Simulation summary

Crystal	Space group	System	Method	Remark	Result	experiment
CdAl4As4S	R3m	+1.5% biaxial strain in the (0001) plane, other dimensions held	HSE06	-	calculated minimum direct energy gap 2.277 eV	-
β-GaS	P63/mmc	-	MGGAC	-	calculated minimum direct energy gap 3.103 eV	smallest direct gap 2.83 eV (single crystal, 298 K, peak position, possibly excitonic, reflection peak)
Hg3ZnTe4	Amm2	at 4 GPa	HSE12	-	calculated minimum direct energy gap 0.915 eV	-
Se2TeZn3	Imm2, #44	-	AM05	-	calculated minimum direct energy gap 1.012 eV	-
FH4N	P-43m, #215	+4.5% shear deformation between [110] and [001]	r²SCAN	-	calculated minimum direct energy gap 7.332 eV	-
KIrSe2	R-3m	-	BLYP	-	calculated minimum direct energy gap 1.016 eV	-
AuGaZr	F-43m, #216	+0.75% uniaxial strain parallel to [001]	r2SCAN+rVV10	-	calculated minimum direct energy gap 0.837 eV	-
Ga4Sb3P	P-43m	-4.5% uniaxial strain along [111], other dimensions held	HSE06	doubtful	calculated minimum direct energy gap 0.758 eV	-
Al2InN4Sc	P-4m2, #115	-	DSH	-	calculated minimum direct energy gap 3.545 eV	-
Cu2Al2S3Te	C2	+0.75% biaxial strain in the (100) plane	mBJ	-	calculated minimum direct energy gap 1.858 eV	-
CdGa2N4Si	I-42m, #121	under 10 GPa	DD-RSH-CAM	-	calculated minimum direct energy gap 4.079 eV	-
ScGe2TaO8	I-4m2	-	SCAN	-	calculated minimum direct energy gap 4.452 eV	-
GeHfO8Sn2	Imm2, #44	-	DD-r2SCANH	-	calculated minimum direct energy gap 4.641 eV	-
Al4NP3	Amm2, #38	-	r2SCAN0	-	calculated minimum direct energy gap 1.398 eV	-
C3Si2Ti	P3m1, #156	under 10 GPa	evGW0@r2SCAN	-	calculated minimum direct energy gap 1.979 eV	-
CdCl6RhTl	P312, #149	-	HSE06	-	calculated minimum direct energy gap 3.416 eV	-
SeTeZr	C2/m, #12	-0.8% uniaxial strain parallel to [100]	HSE06	doubtful	calculated minimum direct energy gap 0.456 eV	-
ClF5Sn2	I4mm, #107	-	SCAN0	-	calculated minimum direct energy gap 5.746 eV	-
Al3InMg2O8	Cm, #8	in the unit cell of Mg2Al3GaO8	DD-r2SCANH+SOC	-	calculated minimum direct energy gap 7.393 eV	-
TeZn	P3m1, #156	-	HSE06	-	calculated minimum direct energy gap 2.368 eV	TeZn (cubic, F-43m): band gap 2.25 eV (300 K)
Br6K2LaRb	R3, #146	-	r²SCAN	-	calculated minimum direct energy gap 4.571 eV	-
Ag2O3	Fdd2, #43	-	r2SCAN0	-	calculated minimum direct energy gap 3.124 eV	-
As2In5P3	Imm2, #44	-	r²SCAN	-	calculated minimum direct energy gap 0.573 eV	As2In5P3 (alloy, F-43m): band gap 0.93 eV (film, 4 K, photoluminescence)
AlNbO4	F-43m, #216	-	HSE06	-	calculated minimum direct energy gap 6.622 eV; Hill shear modulus 22.96 GPa; VRH Young's modulus 64.13 GPa; elastic stiffness constant C11 122.4 GPa; elastic stiffness constant C12 93.33 GPa; elastic stiffness constant C44 31.23 GPa	-
Li4NI	P4/nmm	-	HSE06+D3	-	calculated minimum direct energy gap 1.314 eV	-
wurtzite ZnS	P63mc	+2% biaxial strain in the (10-10) plane, other dimensions held	HSE06	-	calculated minimum direct energy gap 3.037 eV	unstrained ZnS (P63mc): band gap 3.87 eV
F2IK	P6_3/mmc, #194	+3% biaxial (10-10) strain at constant perpendicular cell length	HSE06	-	calculated minimum direct energy gap 3.048 eV; E_strained − E_unstrained 5.418 meV/atom; average in-plane stress (σxx + σyy)/2 (tensile > 0) 1.003 GPa	-
AlGa4In2P7	Imm2, #44	-	HSE06	-	calculated minimum direct energy gap 2.073 eV	-
NaS	P-1, #2	-	HSE06	-	calculated minimum direct energy gap 2.938 eV	-
CaMg2PAs	P3m1	-	GW (G0W0 from HSE06)	-	calculated minimum direct energy gap 3.206 eV	-
MgO2Zn	C222, #21	in the unit cell of CdZnO2	PBEsol	-	calculated minimum direct energy gap 1.439 eV	MgO2Zn (alloy, P63mc): band gap 4.5 eV (film)
Ag2Al2STe3	C2	at 1.5 GPa	TASK	-	calculated minimum direct energy gap 2.625 eV	-